First-principles data

| Compound | Symmetry | Method | Volume [Å^3/atom] | experiment |
|---|---|---|---|---|
| Nb4MoGe5Sb5 | P4/nmm | DFT (r2SCAN) | 19 | - |
| orthorhombic MgZn2BeTe4 (magnesium zinc beryllium telluride) | No. 31 | r²SCAN+rVV10 | 28 | - |
| tetragonal K2NaY2(AsO4)3 | No. 142 | hybrid DFT (HSE06) | 14 | - |
| hexagonal Ti3W3C2N4 | No. 194 | DFT (r2SCAN) | 10 | - |
| orthorhombic NaLaSiO4 | No. 62 | hybrid DFT (HSE06) | 15 | - |
| LiAu14Zn10In3 | P63/mmc | DFT (r2SCAN) | 17 | - |
| rhombohedral Cd5Mn(OH)2Cl10 | No. 166 | HSE06+D3 | 21 | - |
| orthorhombic LiEu2YS4 (lithium europium yttrium sulfide) | No. 62 | DFT (r2SCAN) | 24 | - |
| tetragonal Th-Co-In compound Th2Co2In | No. 127 | DFT (r2SCAN) | 21 | - |
| trigonal HgMnGe2Te2O12 | No. 147 | r²SCAN+U | 12 | - |
| Ti2Si | Immm | DFT (r2SCAN) | 15 | - |
| rhombohedral TlPF6 | No. 148 | r²SCAN+rVV10 | 14 | TlPF6 (Pa-3): volume = 15.64 Å³/atom (diffraction) |
| hexagonal BaTa2O6 (barium tantalum oxide) | No. 193 | r²SCANh | 16 | - |
| Li4BeAl6SiO8N4 | Pmn21 | r²SCAN+rVV10 | 10 | - |
| rhombohedral Bi2Te3 | - | DFT (r2SCAN) | 37 | volume = 33.95 Å³/atom (diffraction) |
| L21 ScAg2In | - | DFT (r2SCAN) | 19 | volume = 18.97 Å³/atom (diffraction) |
| tetragonal Sc2IF5 | No. 127 | DFT (r2SCAN) | 21 | - |
| orthorhombic CsCu2TaS4 (cesium copper tantalum sulfide) | No. 40 | r²SCAN+rVV10 | 25 | - |
| orthorhombic LaTaO4 | - | DFT (r2SCAN) | 14 | volume = 13.70 Å³/atom (diffraction) |
| monoclinic LaNb3O9 (lanthanum niobium oxide) | No. 12 | DFT (r2SCAN) | 14 | - |
| BaTeO2F4 | P1 | DFT (r2SCAN) | 15 | - |
| tetragonal ThTe4 (thorium telluride) | No. 97 | r²SCAN+rVV10 | 35 | - |
| tetragonal MgNiSiO4 | No. 91 | r²SCAN+U | 9 | - |
| monoclinic Ta2Mo4C5 (tantalum molybdenum carbide) | No. 10 | DFT (r2SCAN) | 11 | - |
| Li2Si4O9 | Pmc21 | r²SCAN+rVV10 | 12 | - |
| monoclinic (NH4)3Zn5In2F15 | No. 5 | DFT (r2SCAN) | 9 | - |
| trigonal MgIn4SnTe4I3Br | No. 156 | DFT (r2SCAN) | 38 | - |
| AgZnGaTe3 | Cm | r²SCAN+rVV10 | 29 | - |
| monoclinic Ni3CoTe8 (nickel cobalt telluride) | No. 12 | DFT (r2SCAN) | 24 | - |
| LaMgSi | Pnma | DFT (r2SCAN) | 24 | - |
| triclinic LiSc2Ti2N5 (lithium scandium titanium nitride) | No. 2 | hybrid DFT (HSE06) | 10 | - |
| In2O(NH)(OH)Cl | P21 | HSE06+D3 | 13 | - |